Computed values

Within DFT-PBE, half-Heusler ZrCoSb (in the unit cell of ZrCoBi) is found to have a directionally averaged hole effective mass (harmonic mean) of 1.307 mₑ and a highest spin moment of any atom of 0.000 Bohr magnetons.

Within DFT-PBEsol, Pt2Sn3 in P63/mmc is found to have a DOS near E_F (about ±0.2 eV) of 0.326 states/eV per atom.

Within HSE06@PBE, tetragonal ZrHfO4 in I-4m2 ((001)-plane biaxial strain: +1.5%) is found to have a calculated electronic band gap of 5.9 eV.

trigonal Cu5Zn in P-3m1 ((11-20)-plane biaxial strain: +2.4%) was studied in DFT-PBE, where its calculated electronic band gap equals 0.0 eV.

trigonal HgMg3S4 in P3m1 was studied in HSE06@PBE, where its calculated E_g^dir equals 2.205 eV.

WNbC2 in P4/mmm was studied in PET-OMat-S (machine-learned potential), where its ΔH_f equals -0.1 eV/atom.

CoCu in P63/mmc was studied in EAM (force field), where its stiffness matrix element C44 equals 59.61 GPa, its isotropic Poisson ratio (VRH) equals 0.309, its polycrystalline longitudinal sound velocity equals 5.162 km s⁻¹, its speed of sound (shear waves, polycrystal) equals 2.712 km s⁻¹ and its Debye temperature from elastic constants equals 401.2 K.

Within r²SCAN+rVV10, layered perovskite Sr2RuO4 in I4/mmm (-2.25% biaxial strain in the (001) plane) is found to have a volume per atom of 13 Å^3/atom. Experimentally, unstrained Sr2RuO4 (I4/mmm) has a volume of 13.60 Å³/atom (diffraction).

Within GW (G0W0 from PBEsol), trigonal AlBN2 in P3m1 (-2.4% (0001) biaxial strain, out-of-plane dimension fixed) is found to have a calculated electronic band gap of 5.3 eV.

fcc Ti was studied in DFT-PBE, where its stiffness matrix element C44 equals 59.59 GPa, its isotropic Poisson ratio (VRH) equals 0.346, its polycrystalline longitudinal sound velocity equals 5.907 km s⁻¹, its speed of sound (shear waves, polycrystal) equals 2.866 km s⁻¹ and its Debye temperature from elastic constants equals 370.8 K. Measurements on Ti (P63/mmc) find a Poisson's ratio of 0.34 (>99% pure), a longitudinal speed of sound of 6.07 km/s (polycrystal, 295 K) and a transverse speed of sound of 3182 m/s (293 K). Measurements on Ti (α, A3, P63/mmc) find a Debye temperature of 415 K.

Within PET-OMat-S (machine-learned potential), hexagonal ErV in P-6m2 (remark: doubtful: it relaxed to a cell whose proportions differ from the given one's by over 8%) is found to have a volume per atom of 22 Å^3/atom.

Within DFT-PBEsol, rhombohedral SnGe in R-3m is found to have a DOS near E_F (about ±0.2 eV) of 0.203 states/eV per atom.

Within DFT-r2SCAN, Zn5S2Se2Te in I-4m2 is found to have a CBM effective mass of 0.14 mₑ.

rhombohedral Pb8S6SeTe in R-3m was studied in PET-OMAD-S (machine-learned potential), where its stiffness matrix element C44 equals 44.53 GPa, its isotropic Poisson ratio (VRH) equals 0.288, its polycrystalline longitudinal sound velocity equals 3.273 km s⁻¹, its speed of sound (shear waves, polycrystal) equals 1.786 km s⁻¹ and its Debye temperature from elastic constants equals 197.9 K.

monoclinic AgCu2Sn in Pm was studied in DFT-r2SCAN, where its ΔH_f equals 0.1 eV/atom.

Within DFT-r2SCAN, W2O3Te3 in Cmm2 (at 4 GPa) is found to have a volume per atom of 24 Å^3/atom.